Crystal	Space group	Case	Theory	Volume per atom [Å3/atom]	lab value
GeC2Si5	I-4	-	LDA	14.3	-
MgB2C2	Pnnm	at a pressure of 5 GPa	PET-MAD-S 1.6 (machine-learned potential)	8.9	-
TiVCu2Ge4	P4mm	-	r²SCAN	14.4	-
InAlGa2TeSe3	Cm	-	PET-OMat-S+D3(BJ) (machine-learned potential)	27.3	-
PdSi	Cmcm	-	optB88-vdW	15.9	PdSi (Pnma): volume 14.65 Å³/atom (diffraction)
NbOsRh2	C2/m	-	optPBE-vdW	15.0	-
CsAsO3	Pmmn	-	r²SCAN	19.7	-
Zn5S4Te	R3m	-	Stillinger-Weber (force field)	21.8	-
HfW2N3	R32	-	OFR2	10.6	-
BaVF6	R-3m	-	AM05	14.2	-
Ga2PbBr6	R3	-	rVV10	33.2	-
Al2NP	Pmc2_1	-3% axial strain in the [010] direction	WC	14.7	-
wurtzite beryllium oxide	P6_3mc	-	r2SCANh	6.8	volume 6.90 Å³/atom (diffraction)
Ag2CdZn3Al2S8	P1	-	r²SCAN	21.1	-
CSi11	Pmm2	-	GFN1-xTB (tight binding)	19.9	-
BaSrCdAs2	Cmc2_1	under biaxial strain of -1% in the (001) plane	HSE06	30.4	-